Simulation summary

With PBEsol+DMFT, we obtain for Co$_{2}$TaTi (P4/mmm) (superlattice with 1/1 periodicity) a theoretical E$_{gap}$ of 0.00 eV. Calculations on ordered PbSe$_{0.5}$S$_{0.5}$ (P4/mmm) (superlattice with 1/1 periodicity) with DFT (LDA) yield a theoretical E$_{gap}$ of 0.00 eV. In experiments on PbSe0.5S0.5 (alloy, Fm-3m), the band gap is 0.33 eV (300 K). Calculations on Mo$_{2}$PSi (P2$_{1}$/c) (superlattice with 2/2 periodicity) with hybrid DFT (HSE06) yield a theoretical E$_{gap}$ of 0.00 eV. Calculations on BCW$_{4}$ (Pca2$_{1}$) (superlattice with 2/2 periodicity) with DFT (PBEsol) yield a theoretical E$_{gap}$ of 0.00 eV. With DD-RSH-CAM, we obtain for BiCsTe$_{2}$ (R3m) a theoretical E$_{gap}$ of 1.55 eV. With hybrid DFT (HSE06), we obtain for GeHf$_{2}$O$_{8}$Si (I$\bar{4}$m2) (superlattice with 1/1 periodicity) a theoretical E$_{gap}$ of 6.97 eV. Calculations on Li2SiTe3 (Imm2) with HISS yield a theoretical E$_{gap}$ of 1.15 eV. Calculations on GeHfO$_{8}$Zr$_{2}$ (I$\bar{4}$) (superlattice with 1/1 periodicity) with hybrid DFT (HSE06) yield a theoretical E$_{gap}$ of 5.93 eV. Calculations on As$_{2}$In$_{4}$PSb (Pm) (superlattice with 2/2 periodicity) with DFT (r2SCAN) yield a theoretical E$_{gap}$ of 0.00 eV. With hybrid DFT (HSE06), we obtain for KNaPo (P4/nmm) a theoretical E$_{gap}$ of 1.91 eV. Calculations on AsInSZn (R3m) with DFT (LDA) yield a theoretical E$_{gap}$ of 0.00 eV. Calculations on CaCl$_{3}$Na (R3c) with hybrid DFT (HSE06) yield a theoretical E$_{gap}$ of 6.88 eV. With B1WC, we obtain for CsS$_{2}$Tb (R$\bar{3}$m) (remark: doubtful: the k-points may have missed a band edge, or a crossing of bands) a theoretical E$_{gap}$ of 2.97 eV. With HSE03, we obtain for Zn2In2As2SeS (Pm) (1 + 1 superlattice) a theoretical E$_{gap}$ of 0.76 eV. With DFT (r2SCAN), we obtain for D022 NbPd3 (I4/mmm) a theoretical E$_{gap}$ of 0.00 eV. With WC, we obtain for MgAu2Al (P63/mmc) a theoretical E$_{gap}$ of 0.00 eV.